Compound	Symmetry	Case	experiment	Method	Remark	Result
gupeiite (triiron silicide)	-	ε = +2.4% along [001], all other strain components zero	unstrained Fe3Si (DO3, Fm-3m): ordered moment = 2.23 μB (for Fe, D site, 8 nearest Fe neighbours, neutron diffraction)	hybrid DFT (HSE06)	-	density of states within about 0.2 eV of the Fermi level 0.579 states/eV per atom; spin polarisation near the Fermi level -60.75 %; largest spin moment on one atom 2.946 μB
Hf6Bi2P	No. 189	-	-	DFT-PBEsol	-	formation energy -0.49 eV/atom
MnCoFe2Ni2	No. 10	at the lattice parameters of MnCoPt2Ni2	-	BLYP	-	density of states within about 0.2 eV of the Fermi level 1.132 states/eV per atom; spin polarisation near the Fermi level -51.00 %; largest spin moment on one atom 3.189 μB
TlZn2I5	No. 5	-	-	DFT (LDA)	-	electron effective mass 0.84 m_e
In2CN2O2	No. 164	-	-	DFT (r2SCAN)	-	formation energy -0.88 eV/atom
alpha-tin monosulfide	No. 62	-	volume = 24.54 Å³/atom (diffraction)	DFT-PBEsol	doubtful: it relaxed to a cell whose proportions differ from the given one's by over 8%	volume 23.5 Å³/atom
C17H13F3O5S	No. 2	at a pressure of 2 GPa	-	r²SCAN+D3(BJ)	without LO-TO splitting	highest zone-center phonon 3273 cm-1
Lu4SeS3	Cmmm	on the lattice of Sc4SeS3	-	DFT-PBEsol	-	density of states within about 0.2 eV of the Fermi level 0.320 states/eV per atom
Ti2Pt3S4Se6	P3m1	at 4 GPa	-	GFN1-xTB (tight binding)	-	density of states within about 0.4 eV of the Fermi level 0.975 states/eV per atom
FeCo8	No. 139	+1% strain applied along the [100] axis	-	DFT-PBEsol	-	lattice constant c 3.443 Å; density 9.241 g/cm³; mean distance to the nearest neighbour 2.430 Å; shortest distance from Co to its first shell of neighbours 2.418 Å; longest distance from Co to its first shell of neighbours 2.523 Å; mean transverse strain -0.297 %
MgCdSc3Ag	I4/mmm	+1% biaxial strain in the (110) plane	-	DFT (r2SCAN)	-	density of states within about 0.4 eV of the Fermi level 0.876 states/eV per atom; energy relative to the unstrained cell 1.392 meV/atom; mean in-plane stress, positive in tension 1.000 GPa
BaLi2GeSSe3	P1	-	-	evGW0@r²SCAN	-	theoretical smallest direct gap 3.304 eV
MnPt4Ni3	No. 139	-	-	DFT (r2SCAN)	doubtful	magnetic moment 0.98 μB/atom
anatase titanium dioxide	No. 141	-	volume = 11.17 Å³/atom (diffraction)	rigid-ion Morse (force field)	-	volume 11.4 Å³/atom
Pb2OPo	No. 129	-	-	DFT (r2SCAN)	-	hole mass (harmonic mean over directions) 0.212 m_e
K2BaMnV2O8	No. 164	+2% biaxial strain parallel to (11-20)	-	PBEsol+U	-	largest spin moment on one atom 4.594 μB